Crystal & Space group & Case & experiment & Functional & Remark & Result \\
\hline
hexagonal NbB$_{2}$ & - & biaxially strained by -1.6% in the (10-10) plane & unstrained NbB2 (P6/mmm): band gap = 0 eV (a metal, no gap) & HSE06 hybrid DFT & - & calculated energy gap 0.0 eV \\
ordered Mg$_{0.25}$Zn$_{0.75}$O & Amm2, orthorhombic & - & - & DFT (PBEsol) & - & average volume per atom 12 Å3/atom \\
BaSrI2Cl2 & R3m & - & - & r²SCAN+D3(BJ)-ATM & - & total (electronic + ionic) dielectric constant 10 \\
Hf$_{2}$ZrS$_{2}$Se$_{4}$ & C2/m, monoclinic & biaxially strained by -3% in the (001) plane & - & HSE06+D3(BJ) & - & calculated min. direct gap 0.927 eV; E$_{strain}$ 13.12 meV per atom; mean biaxial stress (tension positive) -3.304 GPa \\
Na2CdSnSeS3 & P1 & - & - & HSE06 hybrid DFT & - & calculated energy gap 2.8 eV \\
Ni$_{5}$AsTe$_{2}$ & I4/mmm, tetragonal & - & - & r²SCAN+rVV10 & - & near-Fermi-level density of states (DOS, window half-width ≈ 0.2 eV) 0.669 states/eV per atom \\
Li2AlIrO4 & P2/m & +2% biaxial strain in the (100) plane, other dimensions held & - & HSE06 hybrid DFT & - & calculated energy gap 3.4 eV \\
CaZnHg$_{4}$Se$_{4}$Te$_{2}$ & Cm, monoclinic & P = 4 GPa & - & r2SCAN meta-GGA & without LO-TO splitting & ω$_{max}$(Γ) 248 cm-1 \\
In$_{2}$B$_{5}$N$_{6}$P & R3m, rhombohedral & - & - & HSE12s & - & average volume per atom 9 Å3/atom \\
Cd2HgSSe2 & Cmc21 & - & - & PET-MAD-S 1.6 (machine-learned potential) & - & ΔE$_{f}$ -0.6 eV atom⁻¹ \\
barium tin oxide (Ba$_{2}$Sn$_{3}$O$_{8}$) & C2/m, monoclinic & - & - & HSE06 hybrid DFT & - & average volume per atom 16 Å3/atom \\
BiAsSeTe$_{2}$ & R-3m, rhombohedral & with the lattice vectors of BiSbSeTe$_{2}$ & - & HSE06 hybrid DFT & - & calculated min. direct gap 0.619 eV \\